Simulation summary

1. NbAu$_{4}$ (#87), (110) surface, slab thickness = 13.5 Å: DFT-r2SCAN vacuum work function 5.12 eV
2. Ba$_{4}$Zn$_{4}$N (#139), neutral zinc self-interstitial, 36-atom supercell, elemental reference states: PET-OMat-S (machine-learned potential) defect formation enthalpy ΔH$_{f}$ 0.74 eV
3. Hf$_{3}$Fe$_{2}$In (#123), neutral indium vacancy, 24 atoms/cell: DFT-PBEsol average outward relaxation of the first-neighbor shell around the defect -0.009 angstrom, maximum displacement of a host atom from its unrelaxed position 0.057 angstrom
4. Pt$_{3}$In$_{2}$ (#194), platinum-site palladium, site fraction 1/24: DFT-HSE06 (remark: doubtful: it includes the strain energy of another functional's geometry) substitutional energy -0.07 eV
5. BaPt$_{2}$Cu$_{2}$Au (#66): DFT-r2SCAN V/N 18.9 A^3/atom
6. ordered In$_{0.75}$Ga$_{0.25}$As$_{0.875}$Sb$_{0.125}$ (#8), neutral antimony-on-indium antisite (site 3 of 6), 48 atoms/cell: mBEEF (remark: doubtful) net spin magnetization integrated over the cell 0.445 μB, largest single-site spin moment (m$_{max}$) 0.042 μB
7. orthorhombic neptunium: PET-OMat-S (machine-learned potential) V/N 18.5 A^3/atom [expt.: volume 19.22 Å³/atom (diffraction)]
8. La$_{4}$CoCl$_{5}$ (#12), neutral chlorine vacancy (site 1 of 3), 30 atoms/cell: DFT-HSE06 theoretical maximum bandgap in the neighbourhood of the Fermi energy 0.453 eV, theoretical energy gap between occupied and unoccupied states 0.000 eV
9. Cs$_{3}$CoH$_{6}$ (#225), neutral cesium vacancy (6-fold site), 30 atoms/cell: DFT-r2SCAN (remark: doubtful: two programs disagree under PBEsol) net spin magnetization integrated over the cell 1 μB
10. Zr$_{5}$TaSi$_{4}$ (#83), neutral silicon self-interstitial, 30 atoms/cell: DFT-r2SCAN maximum displacement of a host atom from its unrelaxed position 0.467 angstrom
11. Ta$_{2}$CuCo$_{3}$Al$_{3}$ (#38): MACE-MPA-0 (machine-learned potential) Hill-averaged shear modulus G$_{H}$ 61.74 GPa, modulus of elasticity (Hill average) 165.6 GPa, ω$_{max}$(Γ) of the simulation cell 329.3 cm⁻¹, ν (Hill average) 0.341, aggregate compressional wave velocity V$_{P}$ 5.264 km s⁻¹, isotropic aggregate V$_{S}$ 2.584 km s⁻¹
12. HfZrMoO$_{6}$ (#8): DFT-PBEsol E$_{form}$ -2.95 eV atom⁻¹